First-principles data

Formula & Symmetry & System & Functional & Remark & Result & lab value \\
\hline
perovskite potassium magnesium fluoride & - & - & PET-OMat-S (machine-learned potential) & - & average volume per atom 13.3 A^3/atom & volume 12.67 Å³/atom (diffraction) \\
cubic zirconium nitride & Fm$\bar{3}$m, No. 225 & in the unit cell of NbN & TPSS & doubtful: the pseudopotential, basis or grid may have caused an error & near-Fermi-level density of states (DOS, window half-width ≈ 0.2 eV) 0.300 states/eV per atom; average band velocity magnitude at E$_{F}$ 11.01 10⁵ m/s & - \\
orthorhombic TiCu$_{2}$P$_{2}$Cl$_{2}$ & Fmm2, No. 42 & - & PBE+D3(BJ) & - & average volume per atom 19.9 A^3/atom & - \\
tetragonal PtNiRuTi & P4mm, No. 99 & - & DFT (PBE) & doubtful: it includes the strain energy of another functional's geometry & enthalpy of formation -0.29 eV per atom & - \\
tetragonal SnGaFe$_{6}$ & P4/mmm, No. 123 & P = 5 GPa & DFT (PBEsol) & - & ΔV/V -2.422 % & - \\
trigonal NbW$_{2}$VS$_{8}$ & P3m1, No. 156 & +2.25% isotropic strain within the (0001) plane & vdW-DF2 & - & net magnetic moment μ 0.07 μ_B/atom & - \\
rhombohedral SnGaAs$_{2}$ & R$\bar{3}$m, No. 166 & P = 7.5 GPa & r2SCAN meta-GGA & - & lattice parameter a 3.812 Å; lattice parameter c 18.66 Å; D$_{calc}$ 7.178 g cm⁻³; mean nearest-neighbour (NN) spacing 2.659 Å; As-site bond length averaged over the 6 nearest neighbours 2.697 Å & - \\
trigonal ordered GaP$_{0.5}$As$_{0.5}$ & P3m1, No. 156 & - & GFN1-xTB (tight binding) & - & bulk modulus B 63 GPa & - \\
YTlBr4 & Cmmm & - & HSE06@PBE & - & computed band-gap energy 3.93 eV & - \\
Zr3SiO8 & Immm & on the lattice of Sn3SiO8 & r2SCAN meta-GGA & - & conduction-band effective mass 1.41 mₑ & - \\
orthorhombic Co$_{3}$W & Pmmm, No. 47 & FM spin arrangement & r2SCAN meta-GGA & - & net magnetic moment μ 0.82 μ_B/atom & - \\
orthorhombic Hf$_{2}$PbCaO$_{6}$ & Pmm2, No. 25 & - & LAK & - & enthalpy of formation -3.30 eV per atom & - \\
rhombohedral ordered Sn$_{0.5}$Ge$_{0.5}$Pb$_{6}$ & R3m, No. 160 & - & r2SCAN meta-GGA & - & near-Fermi-level density of states (DOS, window half-width ≈ 0.4 eV) 0.260 states/eV per atom & - \\
trigonal ordered K$_{1.5}$Na$_{0.5}$TeO$_{3}$ & P$\bar{3}$, No. 147 & - & MS2 & - & enthalpy of formation -1.62 eV per atom & - \\
SrGe6N8 & Imm2 & - & MACE-MPA-0 (machine-learned potential) & without LO-TO splitting & ω$_{max}$(Γ) 771 1/cm & - \\
cubic ordered KTa$_{0.5}$Nb$_{0.5}$O$_{3}$ & Fm$\bar{3}$m, No. 225 & P = 5 GPa & DFT-LDA & without LO-TO splitting & ω$_{max}$(Γ) 964 1/cm & - \\
VReS4 & - & two-dimensional structure, biaxial in-plane strain ε = -1% & GLLB-SC & - & computed lowest direct bandgap 1.882 eV & - \\
trigonal AlRhTi & P3m1, No. 156 & - & DFT (PBE) & doubtful: differences from other cells or methods may come from unequal k-meshes, smearings or other settings & single-crystal elastic constant C44 38.89 GPa; Hill-averaged Poisson ratio 0.352; polycrystalline longitudinal sound velocity 5.512 km s⁻¹; aggregate shear-wave velocity V$_{S}$ 2.637 km s⁻¹; θ$_{D}$^el 354.7 K & - \\
ZrTiSe4 & P-4m2 & - & r2SCAN meta-GGA & doubtful: it includes the strain energy of another functional's geometry & enthalpy of formation -1.07 eV per atom & - \\
rhombohedral ZnSnSeTe & R3m, No. 160 & - & DFT-LDA & doubtful: it includes the strain energy of another functional's geometry & enthalpy of formation -0.24 eV per atom & - \\
Sc2Ti2O7 & C2/m & - & HSEsol & - & computed lowest direct bandgap 5.442 eV & - \\
trigonal AuSbAsBr & P3m1, No. 156 & P = 2 GPa & PET-MAD-S 1.6 (machine-learned potential) & - & average volume per atom 23.6 A^3/atom & - \\
rhombohedral GaInNSb & R3m, No. 160 & - & revTPSS & - & near-Fermi-level density of states (DOS, window half-width ≈ 0.2 eV) 0.214 states/eV per atom & - \\
α-quartz germanium dioxide & P3$_{1}$21, No. 152 & - & HSEsol & - & computed band-gap energy 5.43 eV & band gap 6.6 eV (hexagonal, quartz type) \\